| Formula | Symmetry | System | expt. | Functional | Remark | Result |
|---|---|---|---|---|---|---|
| monoclinic ordered Ge0.75Si0.25O2 | P2 | V_O^{×} defect (site 3 of 4), 24-atom cell | - | DFT (PBEsol) | - | theoretical max. energy gap near E_F 2.208 eV; theoretical electronic gap between occupied and empty levels 2.208 eV |
| hexagonal ordered W0.5Mo0.5S2 | P-6m2 | - | W0.5Mo0.5S2 (alloy, P63/mmc): band gap = 1.4 eV (photoluminescence at ambient conditions) | DFT (PBE) | - | theoretical max. energy gap near E_F 0.825 eV; theoretical electronic gap between occupied and empty levels 0.825 eV |
| trigonal ordered MoSe0.5Te1.5 | P3m1 | Sb_Te defect (site 2 of 3), 8.33% Sb | - | rVV10 | - | theoretical max. energy gap near E_F 0.365 eV; theoretical electronic gap between occupied and empty levels 0.000 eV |
| trigonal AlGa2N3 | P3m1 | - | AlGa2N3 (alloy, P63mc): band gap = 4.09 eV (film, photoluminescence peak) | mBJ | - | theoretical max. energy gap near E_F 3.282 eV; theoretical electronic gap between occupied and empty levels 3.282 eV |
| tetragonal HfBaS3 | I4/mcm | V_Hf^{×} defect, 30-atom cell | - | DFT (PBE) | - | theoretical max. energy gap near E_F 1.065 eV; theoretical electronic gap between occupied and empty levels 0.000 eV |
| monoclinic SiC | Cm | - | SiC (4H, P63mc): band gap = 3.26 eV (indirect) | DFT (PBEsol) | - | theoretical max. energy gap near E_F 0.459 eV; theoretical electronic gap between occupied and empty levels 0.459 eV |
| cubic BaZrO3 | Pm-3m | neutral Ba vacancy, 40-atom cell | undoped BaZrO3 (cubic perovskite, Pm-3m): band gap = 5.3 eV | DFT (PBEsol) | doubtful: the moment doesn't fit the electron count, so bands are partly filled on this k-mesh | theoretical max. energy gap near E_F 3.389 eV; theoretical electronic gap between occupied and empty levels 0.000 eV |
| rhombohedral AlInO3 | R-3 | N_O defect, 1 in 24 | - | DFT-LDA | doubtful | theoretical max. energy gap near E_F 1.394 eV |
| scheelite-type YAsO4 | - | Hf_Y defect, 1 in 4 | - | WC | - | theoretical max. energy gap near E_F 1.834 eV; theoretical electronic gap between occupied and empty levels 0.390 eV |
| trigonal ordered Sn0.2Si0.8C | P3m1 | - | - | DFT (PBEsol) | - | theoretical max. energy gap near E_F 0.881 eV; theoretical electronic gap between occupied and empty levels 0.881 eV |
| rhombohedral ordered Cd0.5Zn0.5Te | R3m | Mn_Zn defect, 14.3% Mn | - | DFT (PBE) | - | theoretical max. energy gap near E_F 0.634 eV; theoretical electronic gap between occupied and empty levels 0.634 eV |
| trigonal InSc2Y3N6 | P3m1 | - | - | RPBE | - | theoretical max. energy gap near E_F 0.533 eV; theoretical electronic gap between occupied and empty levels 0.533 eV |
| trigonal Sr2BaO3 | P-3m1 | V_Sr^{×} defect, 24-atom cell | - | hybrid DFT (HSE06) | - | theoretical max. energy gap near E_F 3.368 eV; theoretical electronic gap between occupied and empty levels 0.087 eV; net spin magnetization integrated over the cell 2 Bohr magnetons; max. atomic spin moment m_s 0.272 Bohr magnetons |
| tetragonal Al2YInN4 | P-42m | C_N defect, 25% C | - | DFT (PBEsol) | - | theoretical max. energy gap near E_F 0.628 eV; theoretical electronic gap between occupied and empty levels 0.308 eV |
| triclinic VNbTi2O8 | P1 | - | - | DFT (PBEsol) | doubtful: the moment doesn't fit the electron count, so bands are partly filled on this k-mesh | theoretical max. energy gap near E_F 2.153 eV; theoretical electronic gap between occupied and empty levels 0.000 eV |
| tetragonal TiO2 | I4/mmm | - | TiO2 (anatase, I41/amd): band gap = 3.2 eV | DFT (PBEsol) | - | theoretical max. energy gap near E_F 1.399 eV; theoretical electronic gap between occupied and empty levels 1.399 eV |
| rhombohedral ordered Mg0.5Cd0.5S | R-3m | V_Mg^{×} defect, 28-atom cell | - | DFT (r2SCAN) | - | theoretical max. energy gap near E_F 2.219 eV; theoretical electronic gap between occupied and empty levels 0.000 eV |
| HfSnS4 | P-3m1 | - | - | HSEsol | - | theoretical max. energy gap near E_F 1.621 eV; theoretical electronic gap between occupied and empty levels 1.621 eV |
| K2NiF4 | I4/mmm | Cr substituting for Ni, 1 in 4 | - | AM05 | doubtful: the moment doesn't fit the electron count, so bands are partly filled on this k-mesh | theoretical max. energy gap near E_F 0.448 eV; theoretical electronic gap between occupied and empty levels 0.000 eV |
| monoclinic In2GeSiO7 | Cm | N_O defect (site 1 of 5), 1 in 21 | - | HSE06@PBE | - | theoretical max. energy gap near E_F 2.926 eV; theoretical electronic gap between occupied and empty levels 2.926 eV; net spin magnetization integrated over the cell 1 Bohr magnetons |
| alpha-PbF2 | Pnma | In_Pb defect, 25% In | undoped PbF2 (phase not stated): band gap = 5.8 eV (300 K) | WC | - | theoretical max. energy gap near E_F 2.141 eV; theoretical electronic gap between occupied and empty levels 0.000 eV |
| MgZnO2 | Cm | neutral O vacancy (site 2 of 8), 32-atom cell | MgZnO2 (alloy, P63mc): band gap = 4.5 eV (film) | PBE0+D4 | - | theoretical max. energy gap near E_F 2.958 eV; theoretical electronic gap between occupied and empty levels 2.958 eV |
| monoclinic Al2Ga3ScN6 | Cm | C_N defect (next to 2 Ga and 2 Sc), 5.56% C | - | DFT (PBEsol) | - | theoretical max. energy gap near E_F 1.788 eV; theoretical electronic gap between occupied and empty levels 0.627 eV |
| SnSi3C4 | P3m1 | Bi substituting for Sn, 1 in 4 | - | hybrid DFT (HSE06) | - | theoretical max. energy gap near E_F 0.452 eV; theoretical electronic gap between occupied and empty levels 0.000 eV |
| Sc3InN4 | C2/m | - | - | r²SCAN+D3(BJ)-ATM | - | theoretical max. energy gap near E_F 1.200 eV; theoretical electronic gap between occupied and empty levels 1.200 eV |
| zinc-blende CdTe | F-43m | - | band gap = 1.44 eV (cubic, direct) | DFT (PBE) | - | theoretical max. energy gap near E_F 0.580 eV; theoretical electronic gap between occupied and empty levels 0.580 eV |
| orthorhombic ordered Cd0.75Zn0.25Te0.5Se0.5 | Cmm2 | - | - | PBE0@PBE | - | theoretical max. energy gap near E_F 1.831 eV; theoretical electronic gap between occupied and empty levels 1.831 eV |
| beta-Ge3N4 | - | - | - | hybrid DFT (HSE06) | - | theoretical max. energy gap near E_F 3.523 eV; theoretical electronic gap between occupied and empty levels 3.523 eV |
| HfZrSi2O8 | Cm | Pd substituting for Si (site 1 of 2), 1 in 6 | - | HSE06@PBE | - | theoretical max. energy gap near E_F 3.507 eV; theoretical electronic gap between occupied and empty levels 3.507 eV |
| monoclinic ordered Ga0.75Al0.25N | C2/m | - | Ga0.75Al0.25N (alloy, P63mc): band gap = 3.95 eV (film, 106 nm, 300 K, spectroscopic ellipsometry) | HSE06@PBE | - | theoretical max. energy gap near E_F 2.109 eV; theoretical electronic gap between occupied and empty levels 2.109 eV |
| tetragonal PbTiO3 | P4mm | neutral Pb interstitial, 30-atom cell | - | PBE0 | - | theoretical max. energy gap near E_F 1.792 eV; theoretical electronic gap between occupied and empty levels 0.802 eV |
| orthorhombic BeBr2 | Ibam | - | - | DFT (r2SCAN) | - | theoretical max. energy gap near E_F 5.938 eV; theoretical electronic gap between occupied and empty levels 5.938 eV |